Calculated properties

formula	symmetry	method	remark	average volume per atom [Å3/atom]	lab value
inyoite (CaB3O3(OH)5·4H2O)	-	rVV10	-	8.3	-
Ni3S4	Fd-3m	r²SCAN0	-	16.2	volume = 15.10 Å³/atom (diffraction)
kagome Fe3Sn2	-	PBE0	-	17.3	-
tetragonal lithium lutetium fluoride	I4_1/a	LDA	-	10.8	-
monoclinic hexavanadium tridecaoxide	C2/m	optB88-vdW	-	11.5	volume = 11.49 Å³/atom (diffraction)
monoclinic Ag7P3PbS12	P2_1/c	LAK	it relaxed far from the starting structure	23.7	volume = 21.37 Å³/atom (293 K, diffraction)
hexagonal Pb3Sc5	P6_3/mcm	HSE06	-	24.2	volume = 23.90 Å³/atom (diffraction)
orthorhombic CsTe3TmZn	Cmcm	r²SCAN	-	36.2	volume = 34.86 Å³/atom (153 K, diffraction)
rhombohedral germanium telluride	-	r²SCAN	-	28.0	GeTe (Fm-3m): volume = 27.27 Å³/atom (diffraction)
half-Heusler MnPtSn	-	BEEF-vdW	-	20.7	volume = 20.47 Å³/atom (diffraction)
α-diniobium carbide	Pnma	PBEsol	-	13.8	-
α-diplatinum silicide	-	BLYP	-	16.6	volume = 15.49 Å³/atom (diffraction)